First-principles data

rhombohedral rubidium lead trifluoride [R3c] by r²SCAN → high-frequency dielectric constant 2.64, lowest optical phonon frequency ω_opt(Γ) 74 cm^-1, highest phonon frequency at Γ with the non-analytical term correction 397 cm^-1, mean wavenumber of the polar vibrational modes 145 cm^-1
monoclinic niobium dioxychloride [P21/m] by HSE06+D3 → computed direct gap Eg^dir 4.19 eV, ρ_calc 3.72 g cm⁻³, decomposition energy ΔEd (compound minus competing phases) 19 meV per atom
tetragonal BaMgSnSe4 [I-4] by HSE → computed energy band gap 2.7 eV
triclinic BiAlCl6 [P-1] by r2SCAN+rVV10 → atomic volume 27 Å3/atom; vs measured: BiAlCl6 (P21/c): volume 29.79 Å³/atom (diffraction)